DFT results

Formula; Symmetry; Theory; Cell volume per atom [Å3/atom]; experimental value
orthorhombic Cs₅GdS₄; I222, no. 23; PBE; 45.9; -
Sn2Se3; Pnma; PBE; 28.8; -
monoclinic Ba₂GeP₂; P2₁/c, no. 14; r2SCAN+rVV10; 29.4; -
tetragonal Li₂CaCrO₄; I4̄2m, no. 121; r2SCAN+U; 10.8; -
tetragonal NaCdIn₂Sn; P4/nmm, no. 129; r2SCAN; 28.1; -
orthorhombic Cs₃RbBiH; Cmc2₁, no. 36; r2SCAN+rVV10; 44.5; -
orthorhombic K₂MnO₄; Pnma, no. 62; r2SCAN+U; 16.3; volume = 16.65 Å³/atom (diffraction)
trigonal Li₂SiN₂; P3̄m1, no. 164; HSE06; 7.8; -
PdReCl6; R-3; r2SCAN+rVV10; 21.3; -
Cs2Zn3SnAs4; Ibam; r2SCAN+rVV10; 26.7; -
cubic Sc₂ZnGa; Fm3̄m, no. 225; r2SCAN; 18.5; -
monoclinic Sc₂Mg₅Pt₅Sn₃; C2, no. 5; PBE; 21.6; -
cubic KBaWMoO₆; F4̄3m, no. 216; r2SCAN+U; 13.2; -
orthorhombic MgPdBr₆; Pnn2, no. 34; r2SCAN+rVV10; 26.8; -
RbTiSe2; C2/c; r2SCAN; 33.0; -
Y2Te3; C2/m; r2SCAN+rVV10; 34.3; -